compound & space group & system & functional & remark & calculated Eg [eV] & observed \\
\hline
Ga10Sb7PAs2 & Pm & - & PBEsol & - & 0.00 & - \\
LaPtGe & I41md & - & r²SCAN+rVV10 & - & 0.00 & band gap = 0 eV (tI12 (LaPtSi type), a metal, no gap) \\
Ti2BC & P21/m & (100) surface, 8.7 Å film & r²SCAN+rVV10 & - & 0.00 & - \\
monoclinic ZrO2 & P21/c & (010) surface, 13.1 Å film & PBE & - & 1.97 & bulk ZrO2 (P21/c): band gap = 5.5 eV \\
rock-salt BaSe & - & (110) face, film thickness 9.4 Å & r²SCAN & - & 2.34 & bulk BaSe (Fm-3m): band gap = 3.58 eV \\
ReFe3 & - & thin (0001)-oriented layer, ~10 Å thick ({0001} of the parent hexagonal lattice), outermost Fe replaced by Ru & PBE & doubtful & 0.00 & - \\
SrCaPbTiO6 & I-4 & - & HSE06 & - & 3.17 & - \\
IrSi & P2_13 & - & LDA & - & 0.00 & - \\
NbSe2 & P63/mmc & sheet, 4 layers & LDA (VWN) & - & 0.00 & bulk NbSe2 (2H, P63/mmc): band gap = 0 eV (a metal, no gap) \\
Al5InP6 & Cm & - & HSE06 & - & 2.29 & - \\
CsCl-type MgPd & Pm-3m & (110) surface, 6.8 Å film & LDA (VWN) & - & 0.00 & - \\
TaRe & Cmmm & (100) surface, 9.4 Å film & LDA & - & 0.00 & - \\
ZnCl2 & R-3m & ultrathin sheet, thickness 1 layer & rev-vdW-DF2 & - & 4.44 & - \\
LaLu5Al2O12 & Cm & - & PBE & - & 4.00 & - \\
HfZr7C5N3 & Cm & - & PBE & - & 0.00 & - \\
Mg2SSe & P3m1 & - & HSE06 & - & 3.66 & - \\
MnP-type PdGe & Pnma & (001) surface, 6.3 Å film & LDA & - & 0.00 & - \\
CdHgZn2S4 & P3m1 & (11-20) face, film thickness 8.0 Å & vdW-DF-cx & - & 1.89 & - \\
ZrTiSe2Te2 & Pm & ultrathin sheet, 2 monolayers & LDA & - & 0.00 & - \\
rock-salt CsCl & Fm-3m & (110) face, film thickness 17.5 Å & HSE06+D3(BJ) & - & 5.32 & bulk CsCl (Pm-3m): band gap = 8.3 eV \\
CdSnS3 & R3m & ultrathin sheet, 3 monolayers & PBE+D3 & - & 0.00 & - \\
Y2AlSi2 & Immm & (100) surface, 12.2 Å film & PBE & - & 0.00 & - \\
LiAg3 & I4/mmm & - & PBEsol & - & 0.00 & - \\
InGaN2 & P3m1 & - & GW (G0W0@PBE) & - & 0.77 & In0.5Ga0.5N (alloy, wurtzite, P63mc): band gap = 1.75 eV (film, 295 K, optical absorption) \\
NbMnGe4 & - & (100) film, about 8 Å thick ({001} on the underlying tetragonal axes), with Pb for the outermost Ge & r²SCAN & - & 0.00 & - \\
Pb6SeTe5 & P-3m1 & (10-10) face, film thickness 3.9 Å & HSE06@PBE & - & 0.91 & - \\
ceria (CeO2) & Fm-3m & (111) surface, 9.3 Å film & PBEsol & - & 1.93 & bulk CeO2 (cubic, Fm-3m): band gap = 3.2 eV \\
rhombohedral BiI3 & R-3 & - & PBE+D3(BJ) & - & 2.36 & band gap = 1.7 eV \\
WO3 & R-3c & - & PBE0@PBE & - & 2.71 & WO3 (P21/c): band gap = 2.6 eV (n-type) \\
RbF & Fm-3m & (001) face, film thickness 5.5 Å & HSE06@PBE & - & 6.65 & bulk RbF (cubic NaCl, Fm-3m): band gap = 10.0 eV \\
R8 Si & - & (11-20) face, d_slab = 16.5 Å, hydrogen termination & LDA & - & 0.25 & bulk Si (Fd-3m): band gap = 1.17 eV (indirect) \\
ZrTiO4 & Pmma & - & LDA+U & - & 2.45 & ZrTiO4 (alloy, Pbcn): band gap = 3.65 eV (diffuse reflectance at room temperature) \\